Calculated properties

PET-OMAD-S (machine-learned potential) run on tetragonal ZrNbC2 (space group P4/mmm) finished: K_0 = 248 GPa
PBEsol run on trigonal GaBNP (space group P3m1), -1.5% equibiaxial strain in (0001) finished: K_0 = 185 GPa
PBEsol run on CaBGeH (space group P3m1) finished: K_0 = 80 GPa
PBE run on cubic YScCu2 (space group Fm-3m) finished: K_0 = 79 GPa
PBEsol run on hexagonal TaMoN2 (space group P-6m2) finished: K_0 = 365 GPa
PET-OMAD-S (machine-learned potential) run on tetragonal ordered BeTe0.5S0.5 (space group P-4m2) finished: K_0 = 72 GPa
MACE-MPA-0 (machine-learned potential) run on stumpflite (PtSb) finished: K_0 = 120 GPa
PBEsol run on cubic LiCu3 (space group Pm-3m) finished: K_0 = 109 GPa
PBEsol run on NaCl-type SrTe finished: K_0 = 36 GPa; vs expt.: bulk modulus 40 GPa (powder, high-pressure X-ray diffraction)
PET-OMAD-S (machine-learned potential) run on tetragonal Sc2AgRh (space group P4/mmm) finished: K_0 = 114 GPa
PBEsol run on tetragonal B2NAs (space group P-4m2), +2% equibiaxial strain in (001) finished: K_0 = 183 GPa
PET-OMat-S (machine-learned potential) run on tetragonal NaZnGe (space group P4/nmm) finished: K_0 = 34 GPa
MACE-MPA-0 (machine-learned potential) run on AgAuSn2 (space group P-3m1) finished: K_0 = 57 GPa
PET-OMAD-S (machine-learned potential) run on half-Heusler MgNiSb (space group F-43m) finished: K_0 = 88 GPa
PBEsol run on cubic Ru2P (space group Fm-3m) finished: K_0 = 271 GPa
PBEsol run on orthorhombic Cd2MgS3 (space group Imm2) finished: K_0 = 60 GPa